Computed values

Experimentally, SrPbF6 (P42/mmc) has a volume of 15.20 Å³/atom (diffraction).
Task: estimate the LDA+U result for rhombohedral strontium hexafluoroplumbate in R-3m.
Answer: V/N 14 A^3/atom

Experimentally, NbRu2Al (Fm-3m) has a volume of 14.43 Å³/atom (diffraction).
Q: What does AM05+SOC give for Heusler NbRu2Al?
A: The V/N is 14 A^3/atom.

Q: What does r2SCAN+SOC give for orthorhombic AgAuIn2 in Amm2?
A: The V/N is 21 A^3/atom.

Task: estimate the HISS result for monoclinic Cd4Hg2S3Te3 in Cm.
Answer: V/N 30 A^3/atom

In the lab, InN (P63mc) shows a volume of 15.39 Å³/atom (diffraction).
Q: What does r²SCAN give for zincblende indium nitride?
A: The V/N is 16 A^3/atom.

Task: estimate the PET-MAD-S 1.6 (machine-learned potential) result for trigonal NaCaLaH6 in P3.
Answer: V/N 13 A^3/atom

Q: What does LDA give for tetragonal Zn2SnGeAs4 in I-4?
A: The V/N is 23 A^3/atom.

As measured, unstrained PtGe (Pnma) has a volume of 16.08 Å³/atom (diffraction).
Task: estimate the r2SCAN+D3(BJ)-ATM result for MnP-type PtGe in Pnma (-1.5% biaxial strain in the (001) plane).
Answer: V/N 16 A^3/atom

Q: What does r²SCAN give for hexagonal Mg3Sc3Rh2 in P-62m?
A: The V/N is 20 A^3/atom.

Task: estimate the r²SCAN result for trigonal Ta4Mo5 in P-3m1.
Answer: V/N 17 A^3/atom

Q: What does MS-B86bl give for tetragonal WRuNi2 in P4/mmm?
A: The V/N is 12 A^3/atom.

Task: estimate the PBEsol result for rhombohedral Mg2Cd3S3Se2 in R3m.
Answer: V/N 25 A^3/atom

Task: estimate the WC result for orthorhombic La3ZnCd in Cmcm.
Answer: V/N 28 A^3/atom

Task: estimate the HSE06 result for monoclinic CoPtCu10 in C2/m.
Answer: V/N 12 A^3/atom

Experimentally, Ca2Ta2O7 (Fd-3m) has a volume of 12.67 Å³/atom (diffraction).
Q: What does PET-OMat-S (machine-learned potential) give for pyrochlore calcium pyrotantalate?
A: The V/N is 13 A^3/atom.

Experimentally, Ca (Fm-3m) has a volume of 43.93 Å³/atom (298 K, diffraction).
Q: What does PBEsol give for alpha-calcium?
A: The V/N is 41 A^3/atom.

Q: What does SevenNet-0 (machine-learned potential) give for rhombohedral MgSc2SiO6 in R3?
A: The V/N is 10 A^3/atom.

Task: estimate the PBEsol result for orthorhombic HgBe3STe3 in Amm2.
Answer: V/N 23 A^3/atom

Task: estimate the SevenNet-l3i5 (machine-learned potential) result for orthorhombic Mg4Sc4ZnNi in Cmmm (remark: doubtful: it relaxed to a cell whose proportions differ from the given one's by over 8%).
Answer: V/N 21 A^3/atom

Q: What does r²SCAN give for rhombohedral ZnAlAsS in R3m?
A: The V/N is 21 A^3/atom.

Task: estimate the LDA result for tetragonal Mg5S4Te in I-4m2 ((001) biaxial strain, ε = +2.25%).
Answer: V/N 24 A^3/atom

Task: estimate the MS-PBEl result for tetragonal HfTiZn in P4/nmm.
Answer: V/N 18 A^3/atom

Task: estimate the r²SCAN result for trigonal CdHgZn6Te8 in P3m1.
Answer: V/N 30 A^3/atom

Q: What does PET-OMAD-S (machine-learned potential) give for tetragonal K2H2S in I4/mmm?
A: The V/N is 20 A^3/atom.

Task: estimate the PET-OMat-S (machine-learned potential) result for tetragonal MgY2Cd in P4mm.
Answer: V/N 27 A^3/atom

Q: What does HSE06 give for tetragonal LiBa4CuC2O10 in I-42m (uniaxially strained by -0.75% along [100])?
A: The V/N is 14 A^3/atom.

Q: What does rMS-RPBEl give for tetragonal ScPdCuGe2 in I-4m2 ((001) biaxial strain, ε = -2.4%)?
A: The V/N is 16 A^3/atom.

Task: estimate the PET-OMat-S (machine-learned potential) result for orthorhombic PrNiB2 in Amm2.
Answer: V/N 15 A^3/atom

Task: estimate the MS-PBEl result for cubic BaMg in Pm-3m.
Answer: V/N 42 A^3/atom

Task: estimate the HSE06 result for Sc4PAsBi2 in P2/m (at 1 GPa).
Answer: V/N 23 A^3/atom

When unstrained SiC (R3m) is measured, the volume is 10.35 Å³/atom (diffraction).
Task: estimate the rev-vdW-DF2 result for SiC in P-6m2 (-3% uniaxial strain along [0001]).
Answer: V/N 13 A^3/atom

Q: What does r²SCAN give for rhombohedral Ba2CuZn in R3m (under 1.5 GPa)?
A: The V/N is 35 A^3/atom.